Co3Ni2Si10 (C2/m), -3% biaxial strain in the (001) plane
functional: PET-OMat-S (machine-learned potential)
mean atomic volume: 12.6 Å³/atom

WC-type NbN, external pressure of 4 GPa
functional: PBE
mean atomic volume: 10.8 Å³/atom
experiment: NbN (P-6m2) at ambient pressure: volume = 10.44 Å³/atom (diffraction)

ordered Cd₀.₇₅Hg₀.₂₅Te (Cm, #8)
functional: Stillinger-Weber (force field)
mean atomic volume: 33.9 Å³/atom

tetragonal PbTiO3 (P4mm)
functional: PBEsol
mean atomic volume: 12.5 Å³/atom
experiment: volume = 12.63 Å³/atom (diffraction)

KH (Fm-3m, #225)
functional: PET-OMat-S (machine-learned potential)
mean atomic volume: 23.2 Å³/atom
experiment: volume = 23.15 Å³/atom (diffraction)

ScAuSi (P-6m2)
functional: r²SCAN
mean atomic volume: 17.7 Å³/atom
experiment: volume = 17.42 Å³/atom (diffraction)

ordered Sn₂.₅Ge₀.₅C₂ (R3m, #160)
functional: PBE
mean atomic volume: 19.5 Å³/atom

Sn₂GeSe₆ (P-31m, #162)
functional: rev-vdW-DF2
mean atomic volume: 25.4 Å³/atom

hP12-WB₂, biaxially strained by -1% in the (10-10) plane
functional: PET-MAD-S 1.6 (machine-learned potential)
mean atomic volume: 9.0 Å³/atom
experiment: unstrained WB2 (P63/mmc): volume = 8.91 Å³/atom (diffraction)

Ba2ZrTiS6 (P-3m1), -2.4% biaxial strain in the (11-20) plane
functional: rev-vdW-DF2
mean atomic volume: 23.5 Å³/atom

In₄P₂AsSb (R3m, #160)
functional: PBEsol+D3(BJ)
mean atomic volume: 27.9 Å³/atom

ordered PbSe₀.₅Te₀.₅ (C2/m, #12), P2/m ordered phase, 50% dissimilar pairs
functional: PBE
mean atomic volume: 32.4 Å³/atom

Cu₃TaSe₂Te₂ (Cmm2, #35)
functional: PBEsol
mean atomic volume: 23.6 Å³/atom

LiI (Fm-3m, #225), external pressure of 1 GPa
functional: PBEsol
mean atomic volume: 24.7 Å³/atom
experiment: LiI (Fm-3m) at ambient pressure: volume = 27.00 Å³/atom (diffraction)

FeCoPt₂ (F-43m, #216)
functional: EAM (force field)
mean atomic volume: 12.3 Å³/atom

Ni₃Ag₃Sn₂ (Pmm2, #25), -1.6% uniaxial strain parallel to [001]
functional: MACE-MPA-0 (machine-learned potential)
mean atomic volume: 16.0 Å³/atom

Li₂RhGa (F-43m, #216)
functional: SevenNet-l3i5 (machine-learned potential)
mean atomic volume: 13.6 Å³/atom
experiment: volume = 13.72 Å³/atom (diffraction)

PbGeS2 (Pmc21), -0.5% uniaxial strain along [100]
functional: rev-vdW-DF2
mean atomic volume: 23.3 Å³/atom

Zn₄SSe₂Te (P3m1, #156), biaxially strained by +2.4% in the (0001) plane
functional: PBEsol+D3(BJ)
mean atomic volume: 22.8 Å³/atom

PbHfO₃ (R3m, #160), biaxially strained by -1% in the (0001) plane
functional: PET-OMat-S (machine-learned potential)
mean atomic volume: 14.4 Å³/atom
experiment: unstrained PbHfO3 (Pbam): volume = 13.97 Å³/atom (diffraction)

K₂TiCl₄Br₂ (Imm2, #44)
functional: PBEsol
mean atomic volume: 27.1 Å³/atom

KSb2 (C2/m)
functional: r²SCAN
mean atomic volume: 37.3 Å³/atom

RbCoInF₆ (Imma, #74)
functional: PBE+U
mean atomic volume: 17.9 Å³/atom

In₂AlN₃ (P6₃mc, #186)
functional: PBEsol
mean atomic volume: 13.8 Å³/atom

Fe₃Co₃Zn₂C₂ (P4mm, #99), biaxially strained by +2% in the (001) plane
functional: PBEsol
mean atomic volume: 10.5 Å³/atom

WSeTe (P-6m2, #187), biaxially strained by +0.75% in the (0001) plane
functional: MACE-MPA-0+D3(BJ) (machine-learned potential)
mean atomic volume: 22.6 Å³/atom

HfSnS₄ (P-3m1, #164)
functional: PET-OMat-S+D3(BJ) (machine-learned potential)
mean atomic volume: 22.1 Å³/atom

Ga₃SbS₄ (I4/mmm, #139)
functional: PBE
mean atomic volume: 20.3 Å³/atom

cubic BaCl₂ (Fm-3m, #225)
functional: r²SCAN
mean atomic volume: 33.2 Å³/atom
experiment: volume = 32.95 Å³/atom (diffraction)

B1 PbS
functional: LDA
mean atomic volume: 24.8 Å³/atom
experiment: volume = 25.98 Å³/atom (200 K, diffraction)

InGaAl₅As₇ (Cm, #8)
functional: PET-OMat-S (machine-learned potential)
mean atomic volume: 24.3 Å³/atom

Cd₅MnS₅Se (P3m1, #156), external pressure of 0.5 GPa
functional: r²SCAN
mean atomic volume: 25.2 Å³/atom